Computed values

According to GGA-PBE, tetragonal MnFeNi<sub>6</sub> in P4/mmm, #123 (+1.5% biaxial strain in the (001) plane) has a net moment of 1.24 μB/atom. According to GGA-PBE, rhombohedral Ni<sub>3</sub>TeO<sub>6</sub> in R3, #146 has a net moment of 0.20 μB/atom. At the GGA-PBE level, tetragonal MnFe<sub>2</sub>Ni<sub>2</sub> in P4/mmm, #123 (remark: doubtful) shows a net moment of 1.16 μB/atom. At the GGA-PBE level, monoclinic TaVSe<sub>5</sub> in Pm, #6 (at 2 GPa) shows a net moment of 0.09 μB/atom. At the GGA-PBEsol level, Fe2Co3Ni3 in P4mm shows a net moment of 1.47 μB/atom. According to GGA-PBEsol, cubic AuMn in Pm-3m, #221 has a net moment of 0.00 μB/atom. According to GGA-PBE, orthorhombic Mn<sub>3</sub>InSn in Pnma, #62 has a net moment of 0.48 μB/atom. According to PBE+U, tetragonal EuRhBC in P4<sub>1</sub>, #76 has a net moment of 1.73 μB/atom. At the r2SCAN meta-GGA level, cubic Cr<sub>4</sub>C<sub>3</sub>N in Pm-3m, #221 (remark: not the ground state) shows a net moment of 1.02 μB/atom. According to r2SCAN meta-GGA, trigonal TlCdFeF<sub>6</sub> in P-31c, #163 has a net moment of 0.00 μB/atom. At the PBE+D3(BJ) level, hexagonal WMo<sub>2</sub>VSe<sub>8</sub> in P-6m2, #187 (+1% biaxial strain in the (0001) plane) shows a net moment of 0.07 μB/atom. At the GGA-PBEsol level, rhombohedral SrFe<sub>2</sub>TiO<sub>6</sub> in R3, #146 shows a net moment of 0.00 μB/atom. At the GGA-PBEsol level, ZrVNiSi2 in I-4m2 shows a net moment of 0.09 μB/atom. According to GGA-PBEsol, rhombohedral ScRuNi<sub>2</sub>O<sub>6</sub> in R3, #146 (remark: not the ground state) has a net moment of 0.27 μB/atom. At the optB88-vdW level, a two-dimensional crystal of FeBr<sub>2</sub> (on the lattice of CuBr2) shows a net moment of 1.34 μB/atom. At the GGA-PBE level, Fe<sub>2</sub>AlB<sub>2</sub> MAB phase shows a net moment of 0.53 μB/atom. In the lab, it shows a net moment of 0.48 μB/atom (at 2 K, by magnetometry, on a single crystal). According to HSE03, hexagonal Gd2O3 in P-3m1 has a net moment of 2.80 μB/atom. At the PBE+U level, tetragonal EuGd<sub>2</sub>Se<sub>4</sub> in I-42d, #122 shows a net moment of 3.00 μB/atom. According to GGA-PBEsol, MnFeNi2 in Imm2 (+1.5% biaxial strain in the (001) plane) has a net moment of 0.00 μB/atom. At the GGA-PBE level, NiAg in R-3m (remark: doubtful) shows a net moment of 0.18 μB/atom. According to GGA-PBEsol, NaCoF4 in Cmmm (-1.5% biaxial strain in the (001) plane) has a net moment of 0.67 μB/atom. According to TPSS, PbFe2TiO6 in R3 (on the lattice of BaFe2TiO6) has a net moment of 0.00 μB/atom. At the r2SCAN meta-GGA level, tetragonal HfTi<sub>2</sub>VO<sub>8</sub> in P-4m2, #115 shows a net moment of 0.08 μB/atom. According to GGA-PBE, hexagonal Mn<sub>2</sub>Rh<sub>3</sub>C<sub>4</sub> in P6<sub>3</sub>/mmc, #194 has a net moment of 0.00 μB/atom. At the rSCAN level, fluorite PrO<sub>2</sub> in Fm-3m, #225 (at 4 GPa) shows a net moment of 0.33 μB/atom. At the GGA-PBEsol level, Mn2Fe3Co3 in Pmm2 (+3.6% uniaxial strain along [100], other dimensions held) (remark: doubtful) shows a net moment of 0.43 μB/atom. According to WC, Ba2 La1 O6 Ru1 in P-1, triclinic (+2% uniaxial strain along [100], other dimensions held) has a net moment of 0.30 μB/atom. At the PBEsol+U level, YFeO3 in Pm-3m shows a net moment of 0.98 μB/atom. According to GGA-PBE, MnHg2Te3 in Cm (+1.5% shear strain between [010] and [001]) has a net moment of 0.00 μB/atom. According to GGA-PBEsol, L12 FeNi<sub>3</sub> (+1% uniaxial strain along [111]) has a net moment of 1.19 μB/atom. Measurements on unstrained FeNi3 (Cu3Au type, Pm-3m) find a saturation moment per atom of 1.2 μB (ordered, approximate). At the GGA-PBEsol level, ErZnPb in F-43m (-3% biaxial strain in the (001) plane) (remark: not the ground state) shows a net moment of 0.77 μB/atom. According to DFT-LDA, cubic Fe<sub>7</sub>Mo in Im-3m, #229 (on the lattice of Fe7Co) has a net moment of 1.62 μB/atom.